DFT results

Task: estimate the PBEsol result for CsRb2TcO4 in I-4, No. 82.
Answer: shear modulus (VRH average) 9.58 GPa, aggregate Young's modulus Y (VRH) 25.75 GPa, stiffness matrix element C11 61.65 GPa, stiffness matrix element C12 22.72 GPa and stiffness matrix element C13 23.50 GPa

Q: What does LDA give for Cu2Pb3Se2Te3 in R3m, No. 160 (remark: doubtful: it includes the strain energy of another functional's geometry)?
A: The enthalpy of formation is -0.14 eV atom⁻¹.

Q: What does r2SCAN give for NbC in Cmcm (on the lattice of NbB)?
A: The DOS within ~0.2 eV of E_F is 0.538 states/eV per atom and the mean magnitude of the group velocity on the Fermi surface is 5.888 10⁵ m/s.

Task: estimate the r2SCAN result for fluorite-type AuIn2.
Answer: electron-phonon coupling constant λ 0.412 and electron mean free path λ (300 K) 15.15 nm

Q: What does HISS give for Rh2Ga2Ge in P-3m1, No. 164?
A: The atomic volume is 15.1 A^3/atom.

Task: estimate the HISS result for AgTe2S in Cm, No. 8.
Answer: atomic volume 27.0 A^3/atom

Q: What does r2SCAN give for Li2Mg2InGaO6 in C2?
A: The hole effective mass m_h* harmonically averaged over directions is 1.211 m_0, the largest normal-mode wavenumber at the simulation cell's Brillouin-zone center is 617.6 cm^-1 and the formation energy referenced to the Imm2 phases of LiMgInO3 and LiMgGaO3 is 10.07 meV per atom.

Q: What does PBEsol give for hexagonal WC in P-6m2 (+3% biaxial strain in the (11-20) plane, other dimensions held)?
A: The DOS within ~0.2 eV of E_F is 0.142 states/eV per atom, the energy relative to the unstrained structure is 56.13 meV per atom and the mean in-plane stress σ_∥ (positive = tensile) is 27.28 GPa.

Q: What does optPBE-vdW give for Pb2CdSnTe4 in P4mm, No. 99 (-2.4% (110) biaxial strain)?
A: The atomic volume is 32.4 A^3/atom.

In the lab, WSi2 (I4/mmm) shows a highest zone-centre phonon of 450 cm⁻¹ (film, Raman scattering).
Q: What does PBEsol give for hexagonal WSi2 in P6222 (+2% biaxial strain in the (10-10) plane, other dimensions held) (remark: without LO-TO splitting)?
A: The highest phonon wavenumber at q = 0 (without LO–TO splitting) is 399 cm^-1.

Task: estimate the r²SCAN+D3(BJ) result for HfSe2 in R-3m (-3% biaxial strain in the (0001) plane).
Answer: atomic volume 24.5 A^3/atom

Task: estimate the r2SCAN result for Ni2PdPt3Sb6 in R-3.
Answer: enthalpy of formation -0.37 eV atom⁻¹

Q: What does AM05 give for Al2Si2S5O in Cm, No. 8?
A: The hole effective mass m_h* harmonically averaged over directions is 0.590 m_0.

Task: estimate the r2SCAN result for ScPtSn in F-43m.
Answer: incompressibility 119 GPa

Task: estimate the PBEsol result for Ti3P in Pm-3n (remark: doubtful).
Answer: electron-phonon coupling constant λ 1.568 and electron mean free path λ (300 K) 0.808 nm

Q: What does r²SCAN0 give for AlBP2 in P-4m2, No. 115 (uniaxially strained by -1.5% along [110], zero transverse strain)?
A: The calculated E_g is 2.02 eV.